Computed values

At the r2SCAN level, CoNi3Ga4Ge4 [I-42m, tetragonal] shows a volume per atom of 14.3 Å3/atom.
According to r2SCAN, ScIn2AlN4 [Amm2, orthorhombic] (external pressure of 10 GPa) has a volume per atom of 13.1 Å3/atom.
At the SCAN level, Li2TlI3 [P-4m2, tetragonal] shows a volume per atom of 34.5 Å3/atom.
According to HSE06, YAlF6 [Fm-3m, cubic] has a volume per atom of 15.7 Å3/atom.
According to TM, NaCl-type indium phosphide has a volume per atom of 20.3 Å3/atom. Experiment gives InP (F-43m) a volume of 25.03 Å³/atom (diffraction).
According to r²SCAN+rVV10, Pt3IrSi2 [Cm, monoclinic] has a volume per atom of 15.0 Å3/atom.
According to rVV10, Sn3PtS4Se2Te2 [Cm, monoclinic] has a volume per atom of 25.6 Å3/atom.
At the r2SCAN level, Mo2Co3Pt [P-6m2] shows a volume per atom of 13.3 Å3/atom.
At the LDA level, HgZn3S2Se2 [Pm] shows a volume per atom of 21.6 Å3/atom.
According to WC, ZnBr3 [C2] has a volume per atom of 32.7 Å3/atom.
According to r²SCAN+SOC, Ti8PbGe3 [Imm2, orthorhombic] (external pressure of 5 GPa) has a volume per atom of 15.8 Å3/atom.
At the HSE06 level, NaPt2Se3 [R-3m, rhombohedral] shows a volume per atom of 23.4 Å3/atom.